Simulation summary

At the AM05 level, the point defect As_Te (next to 3 Mg and 1 Zn) in MgZn2SeTe2 [P3m1, trigonal] (1 out of 18) (remark: doubtful: it includes the strain energy of another functional's geometry) shows a substitution energy E_sub of 1.5 eV.
At the DFT-LDA level, the (100) surface of La2AlSi [P21/m] (17.5 Å film) shows a calculated band gap of 0.0 eV.
According to v2-sregTM, the (010) surface of V2Se3 [P21/m] (11.4 Å film) has a DOS near EF (about ±0.2 eV) of 0.654 states/eV per atom.
At the HSE06 hybrid DFT level, the (11-20) surface of PdAuIn [R-3m] (8.8 Å film) (remark: doubtful: it includes the strain energy of another functional's geometry) shows a surface energy of 0.8 J m⁻².
According to r2SCAN meta-GGA, the point defect Pd_Nb in Cr3Si-type Nb3Rh (1 out of 24) has a substitution energy E_sub of 0.2 eV.
At the r2SCAN meta-GGA level, KTiS2 [R3m, rhombohedral] shows an enthalpy of formation of -1.6 eV atom⁻¹.
When bulk PtSi (B31, Pnma) is measured, the band gap is 0 eV (a metal, no gap). According to r2SCAN meta-GGA, a (110)-oriented orthorhombic PtSi surface [Pnma, orthorhombic] (film 9.1 angstroms in thickness) has a calculated band gap of 0.0 eV.
According to HSEsol, the point defect Sn_Si in W2Mo4C5Si [P3m1, trigonal] (1 out of 4) has a DOS near EF (about ±0.4 eV) of 0.288 states/eV per atom.
According to GGA-PBEsol, MoW5Ir4Ni2 [Cm, monoclinic] has a DOS near EF (about ±0.4 eV) of 0.746 states/eV per atom and a formation energy referenced to the P-6m2 phases of Mo3Ir2Ni and W3Ir2Ni of 0.737 meV/atom.
At the r²SCAN+SOC level, a (010)-oriented KGeF3 surface [P2_1/m, monoclinic] (film 11.2 angstroms in thickness) shows a calculated Eg^dir of 4.895 eV.
According to TM, a (010)-oriented SrRhBi surface [P2_1/m, monoclinic] (film 11.3 angstroms in thickness) has a calculated band gap of 0.0 eV.
According to N12, Ru3Co3Ge2Si4 [Amm2, orthorhombic] has a DOS near EF (about ±0.4 eV) of 0.579 states/eV per atom, a spin polarization around the Fermi energy of 0.10 % and a maximum spin magnetic moment on a single atom of 0.683 μ_B.
At the r2SCAN meta-GGA level, Ni5In2Sn [Cmmm, orthorhombic] shows a lattice parameter a of 6.573 Å, a lattice constant b of 8.236 Å, a c of 4.132 Å, a mass per unit volume of 9.530 g/cm³, an average nearest-neighbor distance of 2.567 Å and an average distance d_avg from In to the 12 nearest atoms of 2.748 Å.
At the GGA-PBEsol level, the point defect Sc_Y in beta-Y2Si2O7 (with 10% scandium) shows a calculated widest band gap in the vicinity of the Fermi level of 4.814 eV and a calculated occupied-unoccupied gap of 4.814 eV.
At the r2SCAN meta-GGA level, the point defect As_Se (next to 1 Nb and 2 Zr) in a sheet of Zr2NbSe6 (1 out of 18) shows an E_vac − EF of 5.2 eV.
According to HSE06 hybrid DFT, a (010)-oriented La3GaO surface [C2/m, monoclinic] (film 8.7 angstroms in thickness) (remark: doubtful: it includes the strain energy of another functional's geometry) has a surface energy of 0.8 J m⁻².
At the HSE06 hybrid DFT level, a (110)-oriented Ag2HgGeS2Se2 surface [Fmm2, orthorhombic] (film 11.5 angstroms in thickness) shows a surface energy of 0.4 J m⁻².
According to r²SCAN+SOC, a neutral Se-on-Sb antisite (site 1 of 2) in Sc5Sb4Se [Immm] (30-atom cell) has a DOS near EF (about ±0.4 eV) of 0.354 states/eV per atom.
According to PET-OMAD-S (machine-learned potential), Ba4SrZn5 [P4/mmm, tetragonal] has a C44 of 18.97 GPa, a Hill-averaged Poisson ratio of 0.217, a longitudinal wave velocity of the polycrystalline aggregate of 3.032 km s⁻¹, a transverse sound velocity vt of the polycrystalline aggregate of 1.823 km s⁻¹ and a θD from the mean sound velocity of 190.9 K.
In the lab, Ti2N (P42/mnm) shows a formation enthalpy of -397.4 kJ/mol (handbook value quoted as experimental). According to HSE06 hybrid DFT, δ′-Ti2N [I41/amd] (remark: doubtful: it includes the strain energy of another functional's geometry) has an enthalpy of formation of -1.4 eV atom⁻¹.
At the DFT-LDA level, a neutral F interstitial in In5AlN3P3 [P3m1] (36-atom cell, from the pure elements) (remark: doubtful: it includes the strain energy of another functional's geometry) shows a defect formation enthalpy ΔHf of -2.2 eV.
According to PET-MAD-S 1.6 (machine-learned potential), the neutral point defect Se_i in Y4GeBiSe2 [P2/m, monoclinic] (32-atom host supercell, chemical potentials taken from the elemental phases) has a defect formation enthalpy ΔHf of 0.5 eV.
According to GGA-PBEsol, the point defect Rb_Ba in BaSrHfZrO6 [P2_1, monoclinic] (1 out of 4) has a substitution energy E_sub of 4.6 eV.
According to HSE06 hybrid DFT, PtAg2 [P-3m1, trigonal] (remark: doubtful: it includes the strain energy of another functional's geometry) has an enthalpy of formation of -0.1 eV atom⁻¹.
At the GGA-PBEsol level, the neutral point defect In_Au (next to 4 Ag and 4 In) in Au3Ag2In4 [P3m1, trigonal] (cell size N_atoms = 36) shows a DOS near EF (about ±0.4 eV) of 0.337 states/eV per atom.
At the DFT-LDA level, Ge2BiGaTe5 [R3m, rhombohedral] shows an incompressibility of 40 GPa.
At the DFT-LDA level, the (010) surface of Mg2ScSn3 [Cmmm] (7.1 Å film) shows a DOS near EF (about ±0.2 eV) of 0.456 states/eV per atom.
At the HSE06 hybrid DFT level, BaCuAs [I41md] shows a lattice parameter a of 4.469 Å, a c of 15.11 Å, a mass per unit volume of 6.072 g/cm³, an average nearest-neighbor distance of 2.800 Å and a shortest interatomic distance d_min of 2.525 Å.
According to HSE06 hybrid DFT, the point defect Cl_S (site 1 of 2) in Zn5S2SeTe2 [Cm, monoclinic] (1 out of 6) has a calculated widest band gap in the vicinity of the Fermi level of 1.882 eV and a calculated occupied-unoccupied gap of 0.000 eV.
According to r2SCAN meta-GGA, the neutral point defect V_K in KCuH2 [C2/m, monoclinic] (cell size N_atoms = 32) has an average nearest-neighbor outward relaxation at the defect site of 0.025 Å and a maximum change in position of a host atom of 0.575 Å.
At the HSE06 hybrid DFT level, a (11-20)-oriented Ba2AuN surface [R-3m, rhombohedral] (film 10.0 angstroms in thickness) shows an ionisation energy of 3.0 eV.
At the DFT-LDA level, the point defect Re_Si in InSiTe3 [P-31m, trigonal] (with 16.7% rhenium) (remark: doubtful) shows a net magnetic moment of the simulation cell (spin only) of 0.006 μ_B and a maximum spin magnetic moment on a single atom of 0.003 μ_B.